First-principles data

1. ZrC (space group Immm): r²SCAN electronic DOS in a window of about ±0.4 eV centered on the Fermi energy 0.140 states/eV per atom
2. B2 MnPd (110), 8.7 Å thin film: r²SCAN (remark: not the ground state) magnetic moment per atom 2.3 Bohr magnetons per atom
3. InB2N3 (space group R-3c): LDA theoretical smallest direct gap 2.087 eV
4. HfTi3C2N2 (space group Pmm2), neutral N vacancy (site 1 of 2), 32-atom cell, from the pure elements: PET-OMAD-S (machine-learned potential) defect formation enthalpy ΔH_f 3.6 eV
5. GaAlN2 (space group P3m1), neutral N vacancy (site 6 of 6), 48-atom cell: r²SCAN (remark: doubtful) total magnetic moment per cell 0.125 μ_B, largest local magnetic moment (spin contribution) 0.006 μ_B
6. NiFe (11-20) (space group P-6m2), 8.6 Å thin film: PBE (remark: doubtful) spin polarization near the Fermi level -75.42 %
7. InGaZnO4 (indium gallium zinc oxide) (space group R3m): LDA (remark: doubtful: it includes the strain energy of another functional's geometry) formation energy per atom -2.0 eV atom⁻¹
8. beta-elemental tin (space group I4_1/amd): r²SCAN theoretical band gap E_g 0.0 eV; vs measured: band gap = 0 eV (a metal, no gap)
9. rock-salt lithium hydride: PBE0 theoretical largest energy gap near the Fermi level 4.660 eV, theoretical occupied-unoccupied gap 4.660 eV
10. NiAs-type molybdenum mononitride (10-10) (space group P6_3/mmc), 5.0 Å thin film: PBEsol average distance from each atom to its closest neighbor 2.065 Å, height difference between the highest and lowest nuclei in the film 3.631 Å, closest atom–atom distance 2.065 Å
11. SrZn5 (space group P6/mmm): r²SCAN formation energy per atom -0.2 eV atom⁻¹
12. Pb2ZrTiO6 (lead zirconate titanate 50/50) (space group Pm), point defect F_O (next to 2 Zr), 1-in-18 replacement: r²SCAN+rVV10 (remark: doubtful: it includes the strain energy of another functional's geometry) substitutional energy -0.1 eV